CaRh3SiGe (space group P-6m2) by HSE06 → electronic DOS in a window of about ±0.2 eV centered on the Fermi energy 0.211 states/eV per atom, isotropic shear modulus μ (Hill approximation) 89.62 GPa, aggregate Young's modulus Y (VRH) 226.6 GPa, elastic tensor component C11 251.6 GPa, elastic tensor component C12 76.54 GPa, elastic tensor component C13 119.2 GPa
MnP-type nickel monosilicide (space group Pnma, no. 62), biaxially strained by +3% in the (001) plane by PBEsol → electrical resistivity at 300 K 9.7 uOhm cm [experiment: unstrained NiSi (Pnma): resistivity 14 μΩ cm]
Ta5 V1 (space group P4/mmm, no. 123), uniaxial [110] strain of -1.5% by PBEsol → electronic DOS in a window of about ±0.2 eV centered on the Fermi energy 1.427 states/eV per atom, strain energy 2.171 meV per atom, uniaxial stress σ (positive in tension) -2.802 GPa
Be1 Cd4 S5 (space group I-4m2, no. 119) by CAM-B3LYP → volume 23.1 Å3/atom
2H-tungsten diselenide, under 3 GPa by rev-vdW-DF2 → calculated Eg^dir 1.583 eV [experiment: WSe2 (P63/mmc) at ambient pressure: smallest direct gap 1.62 eV (spectroscopic ellipsometry)]
Cu2 Ge1 Hg1 S1 Se1 Te2 (space group Cm, no. 8) by HSE06 (remark: without LO-TO splitting) → highest-frequency Γ mode without LO–TO splitting 342 1/cm
Hg1 Mg3 Se3 Te1 (space group Amm2, no. 38) by r²SCAN+SOC (remark: doubtful: it includes the strain energy of another functional's geometry) → formation energy -1.08 eV per atom
Pt1 Ta2 Ti3 (space group R-3m, no. 166) by BEEF-vdW → calculated energy gap 0.00 eV
As4 Hf3 (space group I-43d, no. 220) by PET-OMat-S (machine-learned potential) → volume 19.3 Å3/atom
Hf3S5Se (space group Cm) by rVV10 → compression modulus 38 GPa
Ge2 Mg3 O8 Zn1 (space group R-3m, no. 166), lattice parameters set to Mg3ZnSi2O8 values by r²SCAN → mean nearest-neighbor separation 1.829 Å, ⟨dNN⟩ (Ge site, 4-fold coordination) 1.753 Å
RbKLaYO4 (space group P2/m) by r²SCAN → volume 17.8 Å3/atom
P1 S2 Se2 Tl1 (space group C2, no. 5) by r²SCAN → hole eff. mass (directional harmonic avg.) 0.628 m_0
Au5 Nb1 (space group P2/m, no. 10) by PBEsol → volume 17.1 Å3/atom
PdPtSn2S8 (space group P-1), +1.2% biaxial strain in the (100) plane by r²SCAN+D3(BJ) → min. optical phonon freq. at Γ (imag. as negative) 77.81 1/cm
Ti6Ga2C (space group P4/mmm) by HSE06 (remark: without LO-TO splitting) → highest-frequency Γ mode without LO–TO splitting 722 1/cm
Au1 Cl6 Ti1 (space group P-1, no. 2), lattice parameters set to ZrAuCl6 values by MS0 → calculated energy gap 0.00 eV
Cu1 In1 O3 S1 Sr2 (space group P4/nmm, no. 129), biaxially strained by -0.8% in the (001) plane by HSE06 → min. optical phonon freq. at Γ (imag. as negative) -34.11 1/cm
Se7 Te1 W4 (space group Cm, no. 8) by rVV10 → compression modulus 49 GPa
N6 Nb1 V2 Zr3 (space group P3m1, no. 156) by PBEsol → volume 10.4 Å3/atom
Sc3Al2N5 (space group R-3m), +3% biaxial strain in the (0001) plane, other dimensions held by SCAN0 → calculated energy gap 2.61 eV
Pt1 Sb1 Sr1 (space group P63/mmc, no. 194) by PBEsol (remark: doubtful) → electrical resistivity at 300 K 56.2 uOhm cm
Ni1 Pd5 (space group P4/mmm, no. 123) by BEEF-vdW → vt (polycrystal) 2.234 km s⁻¹, θD from the mean sound velocity 302.2 K
Pd1 Pt2 Se3 Te3 (space group R3, no. 146) by optB88-vdW → volume 24.0 Å3/atom
LaAuCdSb2 (space group P3m1) by r²SCAN (remark: without LO-TO splitting) → highest-frequency Γ mode without LO–TO splitting 150 1/cm
Co1 Hf1 Sc1 (space group Ima2, no. 46) by HSE06 → volume 18.1 Å3/atom
Co1 Ru1 Ta1 Zn1 (space group F-43m, no. 216) by HSE06 → volume 13.5 Å3/atom
In2 N3 Sc1 (space group P-3m1, no. 164), biaxially strained by -2.25% in the (0001) plane by PBEsol → strain energy 17.53 meV per atom, average of the two in-plane principal stresses (tension taken as positive) -10.43 GPa
L12 NbRh3, biaxially strained by +1.5% in the (110) plane by PBEsol (remark: without LO-TO splitting) → highest-frequency Γ mode without LO–TO splitting 225 1/cm
Mn1 Sn1 Sr1 (space group P4/nmm, no. 129) by LDA (remark: doubtful: it includes the strain energy of another functional's geometry) → formation energy -0.14 eV per atom
B12 C1 Si1 (space group R3m, no. 160) by rSCAN (remark: doubtful: it includes the strain energy of another functional's geometry) → formation energy referenced to the R-3m phases of B6C and B6Si 1.330 meV per atom
stannite Cu2HgGeS4, +3.38% shear deformation between [001] and [110] by MACE-MPA-0+D3(BJ) (machine-learned potential) (remark: without LO-TO splitting) → highest-frequency Γ mode without LO–TO splitting 353 1/cm